Computed values

We ran DFT-LDA on HfTaSi4 [F222] and found that its density of states within about 0.2 eV of the Fermi energy is 0.235 states/eV per atom.

We ran revPBE on a sheet of GeBi2SeTe3 and found that its average electron effective mass is 0.10 m_e.

When SnWO5 [I4mm] (at 15 GPa) is calculated with HSE06@PBE, the computed electronic band gap is 3.32 eV.

When rhombohedral Co₃Cu₂Pt₃ [R3m] is calculated with DFT (PBEsol), the total magnetic moment per atom is 0.77 Bohr magnetons per atom.

When Sn3GeO8 [Cmmm] is calculated with DFT (PBE), the unit-cell parameter a is 6.692 Å, the lattice parameter b is 6.722 Å, the cell parameter along the c axis is 6.321 Å, the theoretical density is 6.503 g/cm^3, the ⟨d_NN⟩ is 1.995 Å and the shortest Sn–neighbor distance in the first coordination shell is 2.059 Å.

We ran PET-OMat-S (machine-learned potential) on Ta3Li [Pm-3n] and found that its bulk modulus B is 132 GPa.

We ran Stillinger-Weber (force field) on trigonal SSeZn₂ [P3m1] (biaxially strained by +0.75% in the (0001) plane) and found that its ΔE vs. the undeformed cell is 1.008 meV atom⁻¹ and its half-trace of the in-plane stress tensor (compression negative) is 1.002 GPa.

When trigonal MgO₆Zn₅ [P3m1] (biaxially strained by -1% in the (0001) plane) is calculated with CHGNet 0.3.0+D3(BJ) (machine-learned potential), the volume per atom is 12.0 Å³/atom.

We ran MACE-MPA-0 (machine-learned potential) on tetragonal Ba₂O₆TiZr [P4/mmm] (under uniaxial strain of -0.75% in the [110] direction) and found that its volume per atom is 14.3 Å³/atom.

When hexagonal CdZn [P6̄m2] is calculated with PET-OMat-S (machine-learned potential), the volume per atom is 19.3 Å³/atom.

We ran DFT (r2SCAN) on B2 RuSi (shear strain of +2.4% between the [001] and [110] directions) (remark: doubtful) and found that its density of states within about 0.2 eV of the Fermi energy is 0.102 states/eV per atom.

We ran DFT (r2SCAN) on WZ AsIn and found that its bulk modulus B is 59 GPa. Experiment gives AsIn (F-43m) a bulk modulus of 57.9 GPa (from measured elastic constants).

We ran DFT (PBEsol) on Mg5S4Se [R3m] and found that its volume per atom is 23.2 Å³/atom.

When a two-dimensional crystal of Mo₃S₄Se₂ is calculated with DFT (r2SCAN), the computed lowest direct band-gap energy E_dir is 1.711 eV.

When a two-dimensional crystal of CuF₂ (biaxial in-plane strain ε = +1.2%) is calculated with RPBE+D3, the total magnetic moment per atom is 0.33 Bohr magnetons per atom.

We ran PET-MAD-S 1.6 (machine-learned potential) on monoclinic Ag₃Cu₃Sn₂ [Pm] (biaxially strained by +2.4% in the (001) plane) and found that its volume per atom is 16.7 Å³/atom.

We ran DFT (PBE) on tetragonal O₃W [P4/nmm] (shear strain of +4.5% between the [001] and [110] directions) and found that its ΔE vs. the undeformed cell is 5.164 meV atom⁻¹ and its shear stress is 2.560 GPa.

We ran DFT (PBE) on cubic AgLiZn₂ [Fm3̄m] and found that its density of states within about 0.2 eV of the Fermi energy is 0.256 states/eV per atom and its mean Fermi speed is 12.59 10⁵ m/s.

We ran DFT-LDA on InBAsSb [R3m] and found that its elastic tensor component C33 is 179.2 GPa, its elastic tensor component C44 is 37.00 GPa, its ν (Hill average) is 0.250, its theoretical Vickers hardness (H_v, empirical model) is 6.656 GPa, its polycrystalline longitudinal elastic wave velocity v_l is 4.697 km/s and its polycrystalline shear wave velocity is 2.713 km/s.

We ran DFT (PBE) on cubic CW [F4̄3m] and found that its density of states within about 0.2 eV of the Fermi energy is 0.522 states/eV per atom and its mean Fermi speed is 4.294 10⁵ m/s.

When 15R-SZn is calculated with DFT (PBE), the relative energy E_rel vs. the P63mc (form 1) polymorph is -0.30 meV atom⁻¹.

We ran DFT (r2SCAN) on cubic AuCa₂N [Fm3̄m] (at 10 GPa) and found that its average electron effective mass is 0.15 m_e.

We ran DFT (PBE) on VWN2 [Imm2] (-2% uniaxial strain along [100]) and found that its volume per atom is 9.4 Å³/atom.

We ran GFN1-xTB (tight binding) on WTiS3Se [P3m1] (at 1.5 GPa) (remark: doubtful: it relaxed to a cell whose proportions differ from the given one's by over 8%) and found that its density of states within about 0.2 eV of the Fermi energy is 0.517 states/eV per atom.

When orthorhombic NiPt₃Si₈ [Cmmm] (at 5 GPa) is calculated with DFT (PBE), the density of states within about 0.4 eV of the Fermi energy is 0.292 states/eV per atom.

We ran DFT (PBE) on monoclinic GaIn₅P₆ [Pm] (cell parameters taken from In₅GaAs₆) and found that its ⟨d_NN⟩ is 2.611 Å and its average distance from the P site to its 4 nearest neighbors is 2.650 Å.

We ran DFT (PBEsol) on monoclinic Bi₂Sb [C2/m] (under uniaxial strain of +1% in the [001] direction) (remark: doubtful) and found that its density of states within about 0.2 eV of the Fermi energy is 0.111 states/eV per atom.

When trigonal Re₂S₃Se [P3m1] is calculated with PBE+D3(BJ), the volume per atom is 17.3 Å³/atom.

When ReO3-type MoO₃ [Pm3̄m] is calculated with DFT (PBE) (remark: doubtful), the formation energy is -1.83 eV per atom. In the lab, MoO3 (molybdite, Pnma) shows a formation enthalpy of -745.2 kJ/mol (298 K).

We ran PET-OMat-S+D3(BJ) (machine-learned potential) on trigonal GaIn₃SSe₃ [P3m1] (at 4 GPa) (remark: without LO-TO splitting) and found that its highest phonon wavenumber at q = 0 (without LO–TO splitting) is 295 cm^-1.

We ran PET-OMat-S (machine-learned potential) on orthorhombic Fe₂Ni₃Pd₂Ru [Pmm2] (biaxially strained by +0.75% in the (010) plane) and found that its ΔE vs. the undeformed cell is 1.113 meV atom⁻¹ and its half-trace of the in-plane stress tensor (compression negative) is 1.867 GPa.

We ran DFT (r2SCAN) on a sheet of SnGeRhVTe6 (+4.8% biaxial strain in its plane) and found that its maximum local spin moment is 1.943 Bohr magnetons.